First-principles data

PBEsol run on Ta7CaO9 (space group P4/mmm) finished: formation energy = -2.32 eV atom⁻¹
PBEsol run on Mn2N (space group Pnnm), biaxial ε_∥ = +2%, (001) plane finished: magnetic moment per atom = 1.27 μB per atom
DD-PBE0 run on LiH3NBr (space group P21) finished: computed minimum direct energy gap = 7.538 eV
PET-OMat-S (machine-learned potential) run on Rb8SeSTe2 (space group P2/m) finished: V/N = 47.6 Å^3/atom
PBEsol run on MgCoO2 (space group P4/mmm) (remark: not the ground state) finished: V/N = 9.1 Å^3/atom
PBEsol run on V4AuAlSi2 (space group P-6m2) finished: elastic modulus C33 = 213.6 GPa, elastic modulus C44 = 91.81 GPa, ν_VRH = 0.362
vdW-DF run on LaPdSn2 (space group Cmcm) finished: electronic DOS in a window of about ±0.2 eV centered on the Fermi energy = 0.466 states/eV per atom
HSE06 run on K5HCl4 (space group R-3m) finished: computed bandgap energy = 4.50 eV
evGW@r²SCAN run on Al2Hg3Se6 (space group R3) finished: computed bandgap energy = 1.66 eV
HSE12s run on CsNa2P (space group R3m), on the lattice of CsNa2As finished: computed minimum direct energy gap = 0.587 eV
AM05 run on α-Ti (space group P63/mmc) finished: V/N = 16.9 Å^3/atom [experiment: volume 17.66 Å³/atom (diffraction)]
r²SCAN run on MnPd5 (space group Amm2) finished: electronic DOS in a window of about ±0.2 eV centered on the Fermi energy = 0.890 states/eV per atom, electron spin polarization in an energy window around E_F = -34.58 %, largest single-site spin moment (m_max) = 4.105 Bohr magnetons
PET-OMat-S (machine-learned potential) run on AlFe3Mn2 (space group P4/mmm) finished: bulk modulus B_0 = 206 GPa
HSEsol run on InYSe3 (space group R3m) finished: computed minimum direct energy gap = 1.417 eV
r²SCAN run on SnGePb10 (space group P3m1) finished: electronic DOS in a window of about ±0.4 eV centered on the Fermi energy = 0.258 states/eV per atom
mBEEF run on LiCd2GaS4 (space group I-4) finished: hole effective mass (harmonic mean over directions) = 0.594 m_0
HSE06 run on Al4Cu2NiRh (space group Imma) finished: computed bandgap energy = 0.00 eV
HSE06 run on NbTaSrBaO6 (space group F-43m) finished: computed bandgap energy = 0.00 eV
PBEsol run on HfAl2ZnN4 (space group Pm) (remark: doubtful) finished: hole effective mass (harmonic mean over directions) = 4.680 m_0
r²SCAN+rVV10 run on post-aragonite CaCO3 (remark: doubtful) finished: electron effective mass = 1.95 m_0
r²SCAN run on Pt3Mn (space group P4/mmm), (001) plane strained biaxially by +2.4%, remaining dimensions unchanged finished: computed bandgap energy = 0.00 eV
MACE-MPA-0+D3(BJ) (machine-learned potential) run on PtSn2S3Se3 (space group P3m1) finished: V/N = 22.7 Å^3/atom
HSE06 run on Al2B4SbAs5 (space group Cm) finished: computed bandgap energy = 0.00 eV
optB88-vdW run on Y2MgSiO6 (space group R-3) finished: computed bandgap energy = 5.23 eV
LDA run on Ge5SnSe4Te2 (space group Pmm2) finished: computed bandgap energy = 0.00 eV
MACE-MPA-0 (machine-learned potential) run on Ti2HfB4 (space group Immm) finished: Voigt–Reuss–Hill shear modulus = 187.6 GPa, Hill Young's modulus E_H = 441.4 GPa, ν_VRH = 0.176, longitudinal sound velocity v_l (polycrystalline) = 8.059 km/s, shear sound speed (polycrystalline) = 5.052 km/s, θ_D from elastic constants = 762.6 K
PBEsol run on Al4ScN5 (space group Immm), biaxial ε_∥ = -1.2%, (001) plane finished: optical absorption threshold at 10 per micron = 3.917 eV, reflectivity at 589 nm = 21.19 %, 589 nm refractive index = 2.705, imaginary refractive index (589 nm) = 0.046, 193 nm refractive index = 2.902, imaginary refractive index (193 nm) = 0.791 [experiment: Al0.8Sc0.2N (wurtzite, P63mc): refractive index 2.124 (film, at 1550 nm, in the basal plane, prism coupling)]
r²SCAN+rVV10 run on Ga2Te2S3 (space group C2/m) finished: V/N = 25.7 Å^3/atom
PET-OMat-S (machine-learned potential) run on Ba8InN4 (space group R-3m) finished: elastic modulus C44 = 3.47 GPa, ν_VRH = 0.322, longitudinal sound velocity v_l (polycrystalline) = 2.377 km/s, shear sound speed (polycrystalline) = 1.218 km/s, θ_D from elastic constants = 121.0 K
PET-MAD-S 1.6+D3(BJ) (machine-learned potential) run on PAt3 (space group R-3), biaxial ε_∥ = +1.5%, (0001) plane (remark: doubtful: it relaxed to a cell whose proportions differ from the given one's by over 8%) finished: V/N = 43.3 Å^3/atom
r²SCAN+rVV10 run on PN9 (space group R-3) finished: computed minimum direct energy gap = 3.438 eV
HSE06 run on GaB3N2P2, sheet (remark: doubtful) finished: conduction band minimum below the vacuum level = 3.21 eV